Ga3SiCP2N (No. 6) was studied in GGA-PBEsol, where its Vickers hardness (empirical estimate) equals 12.14 GPa, its longitudinal speed of sound in a polycrystal equals 7.220 km/s, its transverse speed of sound in a polycrystal equals 4.213 km/s and its elastic Debye temperature equals 565.3 K.
Al3GaSb4 (No. 215) was studied in GGA-PBEsol, where its Vickers hardness (empirical estimate) equals 4.432 GPa, its longitudinal speed of sound in a polycrystal equals 4.517 km/s, its transverse speed of sound in a polycrystal equals 2.542 km/s and its elastic Debye temperature equals 273.6 K.
InAl3P2SbAs (No. 8) was studied in GGA-PBEsol, where its Vickers hardness (empirical estimate) equals 5.361 GPa, its longitudinal speed of sound in a polycrystal equals 5.447 km/s, its transverse speed of sound in a polycrystal equals 3.020 km/s and its elastic Debye temperature equals 346.1 K.
Within GGA-PBEsol, Al2GaB3N6 (No. 157) is found to have a Vickers hardness (empirical estimate) of 21.46 GPa, a longitudinal speed of sound in a polycrystal of 10.49 km/s, a transverse speed of sound in a polycrystal of 5.963 km/s and an elastic Debye temperature of 974.2 K.
Within GGA-PBEsol, γ-germanium nitride is found to have a Vickers hardness (empirical estimate) of 25.40 GPa, a longitudinal speed of sound in a polycrystal of 8.387 km/s, a transverse speed of sound in a polycrystal of 5.076 km/s and an elastic Debye temperature of 776.5 K. Experimentally, Ge3N4 (Fd-3m) has a Vickers hardness of 25 GPa (load 5 N).
Sn3SiGe2N8 (No. 8) was studied in GGA-PBEsol, where its Vickers hardness (empirical estimate) equals 18.49 GPa, its longitudinal speed of sound in a polycrystal equals 7.381 km/s, its transverse speed of sound in a polycrystal equals 4.265 km/s and its elastic Debye temperature equals 628.1 K.
Al3GaSb2As2 (Cmm2) was studied in LDA, where its Vickers hardness (empirical estimate) equals 5.630 GPa, its longitudinal speed of sound in a polycrystal equals 5.035 km/s, its transverse speed of sound in a polycrystal equals 2.883 km/s and its elastic Debye temperature equals 325.4 K.
Within GGA-PBEsol, GaSiGe2C3N (Pm) is found to have a Vickers hardness (empirical estimate) of 22.10 GPa, a longitudinal speed of sound in a polycrystal of 8.522 km/s, a transverse speed of sound in a polycrystal of 5.228 km/s and an elastic Debye temperature of 764.2 K.